Within DFT (r2SCAN), PtTa₈ in I4/mmm, #139 is found to have an E_form of -0.21 eV/atom. MgCaRb₂Sb₂ in P-4m2, #115 (-0.5% axial strain in the [001] direction) was studied in MS2, where its calculated VBM–CBM gap equals 1.58 eV. Within PET-OMAD-S+D3(BJ) (machine-learned potential), NOBrF4 in I4cm (at 1 GPa) is found to have a volume per atom of 14.1 Å^3/atom. Within MS-PBEl, 1T'-TaTe2 in C2/m (+3% biaxial strain in the (100) plane) is found to have a calculated VBM–CBM gap of 0.00 eV. In experiments on unstrained TaTe2 (C2/m), the band gap is 0 eV (metallic, no gap). Pt₂MoCrTi₄ in P4/mmm, #123 was studied in PET-OMat-S (machine-learned potential), where its Voigt–Reuss–Hill shear modulus equals 57.74 GPa, its polycrystalline Young's modulus (Hill) equals 155.9 GPa, its c11 equals 264.0 GPa, its c12 equals 125.9 GPa, its c13 equals 122.1 GPa and its c33 equals 289.8 GPa. C6H7NTe3 in P21/m was studied in r2SCAN+D3(BJ) (remark: doubtful: the gap is so narrow that the bands may be inverted), where its electron effective mass m* equals 1.93 m₀. Within DFT (r2SCAN), Al₄Co₅ in I4/mmm, #139 (remark: doubtful: the cells may be in different spin or electronic states, so their differences needn't come from the stated change) is found to have a density of states within about 0.2 eV of the Fermi energy of 0.522 states/eV per atom, a spin polarization around the Fermi energy of -24.05 % and a largest local magnetic moment (spin contribution) of 1.428 μB. Ni₄Zr₃Ge₄ in Immm, #71 (-1.2% biaxial strain parallel to (001)) was studied in DFT (r2SCAN), where its volume per atom equals 14.7 Å^3/atom. Within DFT (r2SCAN), AuSb₃O₆ in P2/m, #10 (at 5 GPa) is found to have a volume per atom of 14.3 Å^3/atom. Within MACE-MPA-0 (machine-learned potential), UReB3 in P63/mmc (+2.4% uniaxial strain along [11-20]) is found to have an E_strained − E_unstrained of 9.592 meV atom⁻¹ and a uniaxial stress (tension positive) of 11.16 GPa. CoTa in Pmma, #51 was studied in r2SCAN+rVV10, where its density of states within about 0.4 eV of the Fermi energy equals 0.995 states/eV per atom. LN-type SnZnO₃ was studied in DFT (PBEsol), where its Voigt–Reuss–Hill shear modulus equals 76.21 GPa, its polycrystalline Young's modulus (Hill) equals 200.7 GPa, its c11 equals 312.9 GPa, its c12 equals 150.4 GPa and its c13 equals 122.8 GPa. Within r2SCAN+rVV10, MnSrCl₄ in P2/m, #10 is found to have a Voigt–Reuss–Hill shear modulus of 10.19 GPa, a polycrystalline Young's modulus (Hill) of 25.92 GPa, a largest local magnetic moment (spin contribution) of 4.546 μB and a polycrystalline Poisson's ratio ν (Hill average) of 0.272. Si₁₃C in Imm2, #44 (at 20 GPa) was studied in MEAM (force field), where its volume per atom equals 16.1 Å^3/atom. Nb₂Ta₂C₃ in C2/m, #12 was studied in PET-MAD-S 1.6 (machine-learned potential), where its E_form equals -0.74 eV/atom. GaAs₅ in Cc, #9 (at 2 GPa) was studied in rev-vdW-DF2, where its longest Ga bond length in the first coordination shell equals 2.643 angstrom and its volume change equals -11.38 %. Within HISS, InAlAu₂O₄ in R-3m, #166 (lattice parameters set to Au₂AlGaO₄ values) is found to have a calculated VBM–CBM gap of 1.80 eV. Within DFT (PBEsol), MoCrPAs₃ in Cm, #8 (lattice parameters set to WMoPAs₃ values) is found to have a calculated VBM–CBM gap of 0.00 eV. Within hybrid DFT (HSE06), MnHf₂CrZr₂ in Cmcm, #63 (remark: doubtful: it relaxed to a cell whose proportions differ from the given one's by over 8%) is found to have a volume per atom of 19.0 Å^3/atom. TiKRbCl₆ in I-4, #82 (lattice parameters set to RbKZrCl₆ values) was studied in hybrid DFT (HSE06) (remark: doubtful), where its electron effective mass m* equals 3.25 m₀. CoPtNiSi3 in Pmm2 (-1.2% uniaxial strain along [100]) was studied in DFT (r2SCAN), where its volume per atom equals 13.5 Å^3/atom. Within hybrid DFT (HSE06), ZnHgCd₂Te₄ in Cm, #8 (+1.5% shear, axes [001] and [010]) is found to have a mean nearest-neighbour distance of 2.751 angstrom, a smallest first-neighbour distance of mercury of 2.822 angstrom and a longest Hg bond length in the first coordination shell of 2.835 angstrom. Within DFT (r2SCAN), Mn2SnPb3 in Fmm2 (+2.4% biaxial strain in the (001) plane, other dimensions held) is found to have a density of states within about 0.2 eV of the Fermi energy of 0.631 states/eV per atom, a spin polarization around the Fermi energy of -37.13 % and a largest local magnetic moment (spin contribution) of 3.860 μB. LiNO3 in R-3c (+1% uniaxial strain along [1-100]) was studied in DFT (PBEsol), where its E_strained − E_unstrained equals 0.123 meV atom⁻¹ and its uniaxial stress (tension positive) equals 0.894 GPa.